Simulation summary

Crystal & Symmetry & System & Theory & Remark & Result & experiment \\
\hline
tetragonal Y2Cu2In & P4/mbm & - & r²SCAN & - & a 7.466 Å; lattice constant c 3.787 Å; ρ 6.604 g/cm³; mean NN distance 2.762 Å; smallest first-neighbour distance of yttrium 2.897 Å; maximum first-shell Y–neighbour separation r_max 2.917 Å & - \\
monoclinic HfZrSTeSe2 & Pm & - & r²SCAN+D3(BJ) & - & a 6.356 Å; unit-cell parameter b 3.786 Å; lattice constant c 6.562 Å; ρ 6.178 g/cm³; mean NN distance 2.636 Å; interaxial angle β in the conventional cell 91.05 deg & - \\
tetragonal SnCl2F & I4/mmm & at 4 GPa & HSE06 & - & a 7.198 Å; lattice constant c 8.449 Å; ρ 3.166 g/cm³; mean NN distance 2.222 Å; smallest first-neighbour distance of chlorine 2.390 Å; maximum first-shell Cl–neighbour separation r_max 2.390 Å & - \\
FeB-type MnB & Pnma & +1.5% uniaxial strain along [010] & PBEsol & - & a 5.333 Å; unit-cell parameter b 3.007 Å; lattice constant c 4.058 Å; ρ 6.710 g/cm³; mean NN distance 1.976 Å; smallest first-neighbour distance of boron 1.815 Å & MnB (Pnma): a = 5.58, b = 2.98, c = 4.15 Å (room-temperature XRD, on the paper's own axes); unstrained MnB (Pnma): density 6.2 g/cm³ (288 K) \\
SrCuCrS3 & Cmcm & spins parallel & PBEsol & - & a 3.723 Å; unit-cell parameter b 12.46 Å; lattice constant c 9.237 Å; ρ 4.643 g/cm³; mean NN distance 2.402 Å & - \\
hexagonal Zr2PbP & P63/mmc & - & r²SCAN & - & a 3.716 Å; lattice constant c 14.62 Å; ρ 7.992 g/cm³; mean NN distance 2.701 Å; smallest first-neighbour distance of lead 3.108 Å; maximum first-shell Pb–neighbour separation r_max 3.108 Å & - \\
Y6As2SbBi3 & C2/m & - & r²SCAN & - & a 18.93 Å; unit-cell parameter b 4.326 Å; lattice constant c 8.707 Å; ρ 6.863 g/cm³; mean NN distance 2.998 Å; interaxial angle β in the conventional cell 103.6 deg & - \\
HfAl2F8 & C2/m & +2% biaxial strain in the (010) plane & HSE06 & - & a 8.583 Å; unit-cell parameter b 6.796 Å; lattice constant c 5.279 Å; ρ 4.146 g/cm³; mean NN distance 1.925 Å; smallest first-neighbour distance of hafnium 2.002 Å & - \\
orthorhombic LiTaO3 (lithium tantalate) & Cmcm & - & PBEsol & - & a 6.589 Å; unit-cell parameter b 7.526 Å; lattice constant c 5.636 Å; ρ 5.606 g/cm³; mean NN distance 1.903 Å; minimum pair distance r_min around Ta sites 1.795 Å & LiTaO3 (trigonal, R3c): density 7.45 g/cm³ (single crystal, 298 K) \\
Pd4Cu3Sn2 & C2/m & +2% biaxial strain in the (100) plane & r²SCAN & - & a 8.119 Å; unit-cell parameter b 4.158 Å; lattice constant c 8.364 Å; ρ 10.27 g/cm³; mean NN distance 2.635 Å; smallest first-neighbour distance of tin 2.678 Å & - \\
orthorhombic MnCoBi3 & Cmmm & - & rev-vdW-DF2 & - & a 8.883 Å; unit-cell parameter b 13.47 Å; lattice constant c 3.927 Å; ρ 10.47 g/cm³; mean NN distance 2.684 Å & - \\
trigonal CdHgSSe & P3m1 & -0.8% biaxial strain in the (0001) plane & r²SCAN & - & a 4.235 Å; lattice constant c 7.027 Å; ρ 6.451 g/cm³; mean NN distance 2.585 Å; smallest first-neighbour distance of sulfur 2.562 Å; maximum first-shell S–neighbour separation r_max 2.565 Å & - \\
monoclinic CaCdNb4O12 & C2/m & -1% uniaxial strain along [010] & HSE06 & - & a 11.14 Å; unit-cell parameter b 9.014 Å; lattice constant c 5.276 Å; ρ 5.083 g/cm³; mean NN distance 2.010 Å; smallest first-neighbour distance of niobium 1.957 Å & - \\
monoclinic Sn3Ge5Se8 & Cm & Cm order with 75% unlike pairs & r²SCAN+rVV10 & - & a 9.080 Å; unit-cell parameter b 7.850 Å; lattice constant c 11.22 Å; ρ 5.610 g/cm³; mean NN distance 2.589 Å; interaxial angle β in the conventional cell 90.14 deg & - \\
monoclinic WPt2Ni2 & C2/m & - & r²SCAN & - & a 8.332 Å; unit-cell parameter b 3.732 Å; lattice constant c 5.997 Å; ρ 17.08 g/cm³; mean NN distance 2.595 Å; interaxial angle β in the conventional cell 133.9 deg & - \\
tetragonal SrCu2O2 & I41/amd & - & r²SCAN & - & a 5.457 Å; lattice constant c 9.843 Å; ρ 5.590 g/cm³; mean NN distance 1.964 Å; smallest first-neighbour distance of oxygen 1.841 Å; maximum first-shell O–neighbour separation r_max 1.841 Å & a = 5.48, c = 9.82 Å, density 5.51 g/cm³ (single crystal, direct density measurement) \\
monoclinic Pb5S2Se2Te & C2/m & - & r²SCAN & - & a 14.45 Å; unit-cell parameter b 4.366 Å; lattice constant c 10.67 Å; ρ 7.850 g/cm³; mean NN distance 3.017 Å; interaxial angle β in the conventional cell 119.5 deg & - \\
In2Ga3P2Sb3 & R3m & - & r²SCAN & - & a 4.270 Å; lattice constant c 52.56 Å; ρ 5.199 g/cm³; mean NN distance 2.566 Å & - \\
Si5Ge2Sn3 & Imm2 & - & r²SCAN & - & a 4.110 Å; unit-cell parameter b 4.114 Å; lattice constant c 29.22 Å; ρ 4.315 g/cm³; mean NN distance 2.505 Å & - \\
rhombohedral AgInSeTe & R3m & +1.2% biaxial strain in the (0001) plane & r²SCAN & - & a 4.537 Å; lattice constant c 21.34 Å; ρ 5.622 g/cm³; mean NN distance 2.729 Å; smallest first-neighbour distance of tellurium 2.702 Å; maximum first-shell Te–neighbour separation r_max 2.746 Å & - \\
cubic BF2 & Fm-3m & - & r²SCAN+rVV10 & doubtful: two programs disagree under rev-vdW-DF2 & a 4.769 Å & - \\
monoclinic BiSbTe2Se2 & Cm & at 1 GPa & PBEsol & doubtful: the cells may differ in a second way, such as a distortion that only some of them made, so their differences needn't come from the stated change & a 14.70 Å; unit-cell parameter b 4.185 Å; lattice constant c 5.787 Å; ρ 6.971 g/cm³; mean NN distance 2.782 Å; smallest first-neighbour distance of selenium 2.679 Å & - \\
LiNbO3-type zinc metastannate & - & - & HSE06 & - & a 5.274 Å; lattice constant c 14.04 Å; ρ 6.836 g/cm³; mean NN distance 2.012 Å; smallest first-neighbour distance of tin 2.040 Å; maximum first-shell Sn–neighbour separation r_max 2.098 Å & a = 5.262, c = 14.003 Å (powder) \\
trigonal BaMgAg2V2O8 & P-3 & -1.6% uniaxial strain along [0001] & HSE06 & - & a 5.542 Å; lattice constant c 7.147 Å; ρ 5.304 g/cm³; mean NN distance 1.904 Å; smallest first-neighbour distance of silver 2.377 Å; maximum first-shell Ag–neighbour separation r_max 2.401 Å & - \\
orthorhombic Nb3Zr2W3 & Immm & - & r²SCAN & - & a 3.284 Å; unit-cell parameter b 4.754 Å; lattice constant c 18.57 Å; ρ 11.60 g/cm³; mean NN distance 2.754 Å; smallest first-neighbour distance of tungsten 2.727 Å & - \\
rhombohedral Nb6Mn7 & R-3m & - & PBEsol & - & a 4.812 Å; lattice constant c 26.58 Å; ρ 8.803 g/cm³; mean NN distance 2.526 Å & - \\
rhombohedral BiOF (bismuth oxyfluoride) & R-3m & at 6 GPa & HSE06 & - & a 3.921 Å; lattice constant c 19.78 Å; ρ 9.233 g/cm³; mean NN distance 2.304 Å; smallest first-neighbour distance of oxygen 2.221 Å; maximum first-shell O–neighbour separation r_max 2.362 Å & BiOF (zavaritskite, P4/nmm) at ambient pressure: density 9 g/cm³ (synthetic) \\
rhombohedral Ge7Si6C & R3m & at 4 GPa & r²SCAN & - & a 3.779 Å; lattice constant c 65.02 Å; ρ 4.267 g/cm³; mean NN distance 2.268 Å; smallest first-neighbour distance of carbon 1.888 Å; maximum first-shell C–neighbour separation r_max 1.888 Å & - \\
MgGeO3 & P21/m & +1.5% uniaxial strain along [010] & HSE06+D3 & - & a 5.516 Å; unit-cell parameter b 3.019 Å; lattice constant c 7.443 Å; ρ 3.927 g/cm³; mean NN distance 1.789 Å; smallest first-neighbour distance of germanium 1.718 Å & unstrained MgGeO3 (ilmenite, R-3): density 4.97 g/cm³ \\
rhombohedral CdCN2 (cadmium cyanamide) & R-3m & -0.8% biaxial strain in the (0001) plane & HSE06 & - & a 3.549 Å; lattice constant c 14.60 Å; ρ 4.769 g/cm³; mean NN distance 1.513 Å; smallest first-neighbour distance of nitrogen 1.225 Å; maximum first-shell N–neighbour separation r_max 1.225 Å & unstrained CdCN2 (R-3m): a = 3.532, c = 14.555 Å (diffraction) \\
orthorhombic PdSn3 & Pmmn & -1% biaxial strain in the (001) plane & r²SCAN & - & a 3.489 Å; unit-cell parameter b 5.952 Å; lattice constant c 8.931 Å; ρ 8.282 g/cm³; mean NN distance 2.781 Å; smallest first-neighbour distance of palladium 2.763 Å & - \\
orthorhombic FeSn2 (iron distannide) & Fddd & no spin & PBEsol & - & a 5.217 Å; unit-cell parameter b 9.529 Å; lattice constant c 17.24 Å; ρ 9.091 g/cm³; mean NN distance 2.641 Å & - \\